CsCuPSe3 (P21/c): calculated and measured properties

Band gap: calculated: hybrid DFT (HSE06) 2.32 eV; r²SCAN+rVV10 1.55 eV | measured: 2.44 eV (powder, 295 K, diffuse reflectance)